Calculated properties

We ran r2SCAN on cubic Ba2PdAg (space group Fm-3m, cubic) and found that its volume per atom is 31 Å³ per atom. When K2CaSnBr6 (space group R3) is calculated with r²SCAN+rVV10, the volume per atom is 35 Å³ per atom. We ran r2SCAN on orthorhombic Zr2Rh3Ga9 (space group Cmcm, orthorhombic) and found that its volume per atom is 16 Å³ per atom. When Heusler Pd2HfAl (space group Fm-3m) is calculated with r2SCAN, the volume per atom is 16 Å³ per atom. When monoclinic C8H10N4O2 (space group P2_1/c, monoclinic) is calculated with r²SCAN+rVV10, the volume per atom is 8 Å³ per atom. In the lab, it shows a volume of 8.92 Å³/atom (133 K, diffraction). When orthorhombic LaCoGe2 (space group Cmmm, orthorhombic) is calculated with r2SCAN, the volume per atom is 19 Å³ per atom. We ran r2SCAN on monoclinic InVSe3 (space group P2_1/m, monoclinic) and found that its volume per atom is 24 Å³ per atom. When rhombohedral YRh3Si7 (space group R-3c, rhombohedral) is calculated with r2SCAN, the volume per atom is 15 Å³ per atom. When orthorhombic Mn5Co6As (space group Immm, orthorhombic) is calculated with r2SCAN, the volume per atom is 12 Å³ per atom. When BaAu2F12 (space group P-4m2) is calculated with r²SCAN+rVV10, the volume per atom is 17 Å³ per atom. When Tl3ScPu2S6 (space group C2/m) is calculated with r²SCAN+rVV10, the volume per atom is 26 Å³ per atom. We ran r2SCAN on monoclinic Sc2Cr3Ge4 (space group P2_1/c, monoclinic) and found that its volume per atom is 16 Å³ per atom. When Mn5Pd6Sb (space group P2/m) is calculated with r2SCAN, the volume per atom is 15 Å³ per atom. When triclinic SrMgFe(PO4)2 (space group P-1, triclinic) is calculated with r²SCAN+U, the volume per atom is 12 Å³ per atom. When LaAg2Ga (space group Amm2) is calculated with r2SCAN, the volume per atom is 22 Å³ per atom. We ran r²SCAN+rVV10 on tetragonal Rb2Yb2BiP (space group P4mm, tetragonal) and found that its volume per atom is 36 Å³ per atom. When trigonal CsAg3Se2 (space group P-3m1, trigonal) is calculated with r²SCAN+rVV10, the volume per atom is 31 Å³ per atom. Experimentally, CsAg3Se2 (C2/m) has a volume of 26.02 Å³/atom (diffraction). We ran r2SCAN on CuZn2 (space group C2/m) and found that its volume per atom is 13 Å³ per atom. We ran r²SCAN+rVV10 on NaHg2F8 (space group C2/m) and found that its volume per atom is 14 Å³ per atom. When Rb3Np3VS8 (space group R-3m) is calculated with r²SCAN+rVV10, the volume per atom is 28 Å³ per atom. When orthorhombic TaMnPt2 (space group Pmmm, orthorhombic) is calculated with r2SCAN, the volume per atom is 15 Å³ per atom. We ran r2SCAN on tetragonal LiGeBS4 (space group I-4, tetragonal) and found that its volume per atom is 19 Å³ per atom. We ran r2SCAN on hexagonal TiRhAl (space group P-62m, hexagonal) and found that its volume per atom is 15 Å³ per atom. When β-Au2Al is calculated with r2SCAN, the volume per atom is 16 Å³ per atom.